DFT-r2SCAN run on BaCa3Zn2 (P4mm, #99) finished: incompressibility = 23 GPa
DFT-HSE06 run on NaBO2 (Cmc21, #36), uniaxial strain ε = +3% along [010] finished: V/N = 13.1 Å3/atom; vs experimental value: unstrained NaBO2 (R-3c): volume = 11.08 Å³/atom (diffraction)
r²SCAN+SOC run on TiAgGa (P4/nmm, #129) finished: computed band gap = 0.00 eV
LDA (VWN) run on AlB2-type VB2 (P6/mmm), +1.5% shear strain between [0001] and [1-100] finished: DOS within ~0.2 eV of EF = 0.410 states/eV per atom, ⟨vF⟩ = 4.869 10⁵ m/s
DFT-HSE06 run on Pb7S5SeTe (R3m, #160) finished: enthalpy of formation = -0.55 eV atom⁻¹
DFT (LDA) run on RuCu2Al2 (Cm) (remark: doubtful: it includes the strain energy of another functional's geometry) finished: enthalpy of formation = -0.28 eV atom⁻¹
DFT-r2SCAN run on Ca2CoNi2 (C2/m, #12) (remark: not the ground state) finished: enthalpy of formation = -0.01 eV atom⁻¹
SevenNet-0 (machine-learned potential) run on V2NiSi2 (Immm, #71) finished: minimum optical phonon frequency ω_min at the Γ point (imaginary modes negative) = 89.52 cm^-1
DFT-HSE06 run on Al4NSb3 (I-42m, #121), ε = +4.5% along [110], all other strain components zero finished: computed band gap = 0.38 eV
optB88-vdW run on Ga2NP (R3m, #160), uniaxial strain ε = +2% along [1-100] finished: computed band gap = 0.00 eV
MACE-MPA-0 (machine-learned potential) run on ZrV4W (F-43m, #216) finished: GH = 60.74 GPa, polycrystalline Young's modulus (Hill) = 165.0 GPa, elastic constant C11 = 259.4 GPa, elastic constant C12 = 160.6 GPa, elastic constant C44 = 69.71 GPa, polycrystalline Poisson's ratio ν (Hill average) = 0.358
DFT-HSE06 run on Ca3PbO5 (P-43m, #215) finished: V/N = 16.4 Å3/atom